DFT results

BaLa₃Sb₃S (P-6m2), at 6 GPa
functional: DFT-HSE06
calculated band gap: 0.67 eV

cubic Na₂S, (001) in-plane biaxial strain of -0.5%
functional: GW (G₀W₀@PBE)
calculated band gap: 4.20 eV

ScCdInO₄ (R3m), (11-20) in-plane biaxial strain of -1%
functional: DFT-PBE
calculated band gap: 1.20 eV

W2S3Se, sheet
functional: rSCAN
calculated band gap: 1.84 eV

Na₂CdPb (F-43m)
functional: r2SCAN+SOC
calculated band gap: 0.00 eV

Ni2Y (Fd-3m)
functional: DFT-PBE
calculated band gap: 0.00 eV

ZnGeO₂ (C2/m), at 3 GPa
functional: DFT (LDA)
calculated band gap: 0.96 eV

TiSiO₄ (F-43m)
functional: DFT-PBEsol
calculated band gap: 4.01 eV

InP (P6₃mc), with the lattice vectors of InAs
functional: HSE03
calculated band gap: 0.65 eV
experiment: InP (P63mc): band gap 1.42 eV (nanostructure, 300 K, photoluminescence)

NaMgP (P6₃mc), (0001) in-plane biaxial strain of +2.25%
functional: DFT (LDA)
calculated band gap: 0.87 eV

rocksalt TaC (Fm-3m), (001) in-plane biaxial strain of -2.4%
functional: WC
calculated band gap: 0.00 eV

Si2AsP, sheet, -2% biaxial strain in its plane
functional: DFT-PBEsol
calculated band gap: 1.70 eV

Ag2In2SnSb (P-4m2)
functional: RPBE
calculated band gap: 0.00 eV

Sr₂RuNbO₆ (P4/mmm), (001) in-plane biaxial strain of -4.5%
functional: DFT-PBE
calculated band gap: 0.00 eV

GaAl₂PAs₂ (P3m1), +1.5% strain along the [0001] axis, no transverse cell relaxation
functional: GW (G₀W₀@PBE)
calculated band gap: 1.72 eV

ZrSiTe (P4/nmm), -1% axial strain in the [110] direction
functional: DFT-HSE06
calculated band gap: 0.00 eV